Simulation summary

We ran r²SCAN on tetragonal ordered Cs0.5Na0.5MgP (space group P4mm, #99) and found that its mean atomic volume is 27 Å³ per atom.
When monoclinic Ba2CN2Cl2 (space group C2/m, #12) is calculated with PET-OMAD-S (machine-learned potential), the bulk modulus B is 38 GPa.
We ran r²SCAN on tetragonal Ta5Rh (space group P4/mmm, #123) (biaxially strained by -1% in the (001) plane) and found that its average DOS within approximately ±0.2 eV of the Fermi level is 0.755 states/eV per atom, its E_strained − E_unstrained is 3.514 meV per atom and its average in-plane stress (tensile positive) is -3.022 GPa.
We ran r²SCAN on Ni4Zn3Al (space group I4/mmm) (on the lattice of Pt4Zn3Al) and found that its calculated band-gap energy is 0.0 eV.
Experiment gives Mg3BN3 (P63/mmc) at ambient pressure a volume of 12.46 Å³/atom (diffraction). When Mg3BN3 (space group P4/mmm) (at 4 GPa) is calculated with GGA-PBEsol, the mean atomic volume is 10 Å³ per atom.
We ran GGA-PBEsol on orthorhombic ordered CsSnCl2.5I0.5 (space group Amm2, #38) (biaxially strained by +2% in the (001) plane) and found that its mean atomic volume is 37 Å³ per atom.
In the lab, unstrained Lu2V2O7 (Fd-3m) shows an ordered moment of 0.95 μB (powder, for V, 5 K, SQUID saturation moment per V). We ran GGA-PBEsol on pyrochlore Lu2V2O7 (uniaxial strain ∥ [110]: +1.2%) and found that its average DOS within approximately ±0.4 eV of the Fermi level is 0.479 states/eV per atom, its near-E_F spin polarization is 97.82 %, its largest local magnetic moment (spin contribution) is 0.882 μB, its E_strained − E_unstrained is 1.093 meV per atom and its uniaxial stress σ (positive in tension) is 2.669 GPa.
When monoclinic ordered BiSeBr0.75Cl0.25 (space group Cm, #8) is calculated with PET-MAD-S 1.6+D3(BJ) (machine-learned potential), the lowest Γ-point phonon frequency excluding acoustic modes (imaginary reported as negative) is 19.95 cm^-1.
We ran GGA-PBEsol on hexagonal SrPt3Zn2 (space group P6/mmm, #191) and found that its electrical resistivity at 300 K is 10 micro-ohm cm.
We ran GGA-PBEsol on tetragonal ordered Sc0.25In0.25Ga0.5N (space group I-4, #82) (at the lattice parameters of YInGa2N4) and found that its calculated band-gap energy is 1.6 eV.
When tetragonal Mg2AgInSe4 (space group I-42m, #121) (biaxially strained by +0.75% in the (100) plane) is calculated with HSE06, the lowest Γ-point phonon frequency excluding acoustic modes (imaginary reported as negative) is 49.66 cm^-1.
We ran PBEsol+DMFT on Hf2V2C3N (space group Pmmm) (on the lattice of Hf2Ta2C3N) and found that its highest long-lived on-site d-electron moment in the paramagnetic (PM) phase is 0.288 μB, its largest instantaneous d-electron local moment is 1.815 μB and its quasiparticle mass enhancement 1/Z is 1.312.